Simulation summary

1. tetragonal BaMn2As2 (I4/mmm): LAK mean atomic volume 24.7 Å³/atom
2. KLuW2O8 (C2/c): AM05 (remark: without LO-TO splitting) top zone-centre optical mode 927 cm^-1
3. rhombohedral Sb (R-3m): optB88-vdW, Reuss's bound, as under hydrostatic pressure K0 32 GPa; vs experiment: bulk modulus 38.2 GPa (rhombohedral)
4. α-BaZn2As2 (Pnma): BLYP formation energy -0.70 eV/atom
5. rock-salt KCl (Fm-3m): optB88-vdW formation energy -2.23 eV/atom; vs experiment: formation enthalpy -436.5 kJ/mol (298 K)
6. A15 Zr3Au: MS2 formation energy -0.39 eV/atom
7. hexagonal Fe2(SeO3)3 (P63/m): HSE06+D3 (remark: D3 may have made this false) local spin moment on Fe 3.98 μB
8. BaSi2O5 (Pnma): DFT (PBE) mean atomic volume 15.6 Å³/atom; vs experiment: volume 15.05 Å³/atom (diffraction)
9. CsCl-type TlI (Pm-3m): RPBE cell length a 4.445 angstrom; vs experiment: a = 4.2 Å (CsCl type, 298 K)
10. spinel LiTi2O4 (Fd-3m): vdW-DF3-opt2 (remark: the same as without the splitting, since it is a metal in vdW-DF3-opt2) highest zone-center phonon frequency with LO-TO splitting 626 cm^-1
11. monoclinic CsLaP4O12 (P21): rVV10 cell length a 7.277 angstrom, cell parameter along the b axis 9.361 angstrom, unit-cell edge length c 8.874 angstrom, β 99.25 °
12. SrMg3SiN4 (I41/a): r²SCAN+D3 formation energy -1.25 eV/atom
13. Heusler Mn2VAl (Fm-3m): hybrid DFT (HSE06) mean atomic volume 15.2 Å³/atom
14. BaFe12O19 (P63/mmc): RPBE magnetic moment 0.62 μB per atom; vs experiment: saturation moment per atom 0.625 μB (M-type hexaferrite, low temperature)
15. rock-salt ZrN: DFT (r2SCAN) formation energy -1.94 eV/atom; vs experiment: formation enthalpy -365.3 kJ/mol (298.15 K)
16. CsTbCdSe3 (Cmcm): AM05 cell length a 4.254 angstrom, cell parameter along the b axis 16.184 angstrom, unit-cell edge length c 11.044 angstrom; vs experiment: a = 4.261, b = 15.832, c = 11.11 Å (153 K, diffraction, on the paper's own axes)